DFT results

chalcopyrite AgAlSe$_2$, uniaxial strain ∥ [100]: +1% by PBEsol (remark: without LO-TO splitting) -> highest optical phonon frequency at Γ 353 cm-1
Cu$_2$Ru (No. 63) by LDA (remark: doubtful: it includes the strain energy of another functional's geometry) -> formation energy from the elements 0.3 eV atom⁻¹
NaPSr (No. 189) by PET-OMAD-S (machine-learned potential) -> V/N 25 Å³/atom
Al$_2$Au$_3$Ta (No. 123) by r2SCAN -> ρ 13.92 g/cc, average nearest-neighbor distance 2.757 angstrom, lattice parameter along the a axis 3.017 angstrom, unit-cell parameter c 10.83 angstrom, first-shell ⟨d⟩ at the Au site 2.926 angstrom
Be (P63/mmc), +3.6% shear strain between [0001] and [11-20] by r2SCAN -> average nearest-neighbor distance 2.177 angstrom, shortest bond length from Be to its first coordination sphere 2.177 angstrom, first-shell Be bond distance (max.) 2.266 angstrom
BaTa2O6 (P-31m) by r2SCAN (remark: without LO-TO splitting) -> highest optical phonon frequency at Γ 774 cm-1
ScGaAl2N4 (R3m), +1.5% biaxial strain in the (0001) plane by r2SCAN -> V/N 12 Å³/atom
ordered AlP$_{0.2}$Sb$_{0.8}$ (No. 82), (001) in-plane biaxial strain of +2.4% by PBEsol (remark: without LO-TO splitting) -> highest optical phonon frequency at Γ 377 cm-1
BeHgGe2As4 (I-42m) by PET-MAD-S 1.6 (machine-learned potential) -> formation energy from the elements -0.1 eV atom⁻¹
CuAu-ordered CuInS$_2$, (110) in-plane biaxial strain of +3% by PBEsol -> V/N 21 Å³/atom [measured: unstrained CuInS2 (I-42d): volume = 21.20 Å³/atom (diffraction)]
Ga$_2$Y (No. 194), with the lattice vectors of CaGa$_2$ by BLYP -> average DOS within approximately ±0.4 eV of the Fermi level 0.582 states/eV per atom
Br$_6$K$_2$RbSc (No. 146) by rev-vdW-DF2 -> V/N 37 Å³/atom
Au$_2$CaMgSi (No. 119) by r2SCAN -> V/N 20 Å³/atom
CuInSTe (No. 24) by PBEsol (remark: without LO-TO splitting) -> highest optical phonon frequency at Γ 278 cm-1
Br$_3$Cl$_3$CsGeSc (No. 1) by MVS (remark: doubtful) -> harmonic average of the effective mass of holes over crystal directions 7.189 m0
ZrTaZn (Imma) by HSE06 -> average DOS within approximately ±0.2 eV of the Fermi level 0.606 states/eV per atom
ordered Sr$_{0.75}$Ca$_{0.25}$Cl$_2$ (No. 139) by HSE12s -> V/N 28 Å³/atom
BaF$_5$Lu (No. 123) by PET-MAD-S 1.6 (machine-learned potential) -> formation energy from the elements -4.3 eV atom⁻¹
Ba$_2$O$_2$SeTeZn$_2$ (No. 156) by HSE06 -> computed smallest direct gap 1.940 eV
AsLi$_2$Rb (No. 160) by PBEsol -> isotropic shear modulus μ (Hill approximation) 8.51 GPa, Young's modulus E in the Hill approximation 22.41 GPa, elastic stiffness coefficient c$_{11}$ 61.91 GPa, elastic stiffness coefficient c$_{12}$ 9.45 GPa, elastic stiffness coefficient c$_{13}$ 0.60 GPa, elastic stiffness coefficient c$_{33}$ 42.74 GPa
Ag$_2$GeHgTe$_4$ (No. 82), (001) in-plane biaxial strain of -1.5% by r2SCAN -> V/N 32 Å³/atom
AgAlS$_4$Sn (No. 82) by LDA -> formation energy from the elements -0.7 eV atom⁻¹
InAl2NAs2 (P3m1), -3% biaxial strain in the (0001) plane by r2SCAN -> lattice parameter along the a axis 3.743 angstrom, unit-cell parameter c 9.515 angstrom, ρ 4.785 g/cc, average nearest-neighbor distance 2.183 angstrom, shortest bond length from As to its first coordination sphere 2.364 angstrom, first-shell As bond distance (max.) 2.612 angstrom
CdMgSSe$_2$Zn (No. 9) by PBE0-1/3 -> computed band gap E$_g$ 3.9 eV
Al$_2$NiY (No. 123) by HSE12s (remark: doubtful: it includes the strain energy of another functional's geometry) -> alloy formation enthalpy from the Pm$\bar{3}$m parent compounds YAl and NiAl 303.9 meV atom⁻¹
K$_2$SnSrTe$_4$ (No. 121) by HSE06 -> computed smallest direct gap 1.737 eV
BaO$_6$PV (No. 149) by r2SCAN -> lowest optical phonon frequency at Γ (imaginary shown as negative) -104.1 cm-1, average high-frequency dielectric constant 4.303, direction-averaged n(0) 2.074
HgSe (No. 62), (100) in-plane biaxial strain of -0.75% by rVV10 -> V/N 29 Å³/atom [measured: unstrained HgSe (F-43m): volume = 28.15 Å³/atom (diffraction)]
CuSiPS (R3m) by TASK -> harmonic average of the effective mass of holes over crystal directions 0.581 m0
In$_4$N$_2$PSb (No. 156), (0001) in-plane biaxial strain of -1% by HSEsol (remark: doubtful) -> strain energy per atom 1.911 meV atom⁻¹
C$_6$Si$_5$Ti (No. 156) by PBEsol (remark: without LO-TO splitting) -> highest optical phonon frequency at Γ 895 cm-1
Pb$_6$SnTe$_7$ (No. 166) by HSE06 -> formation energy from the elements -0.4 eV atom⁻¹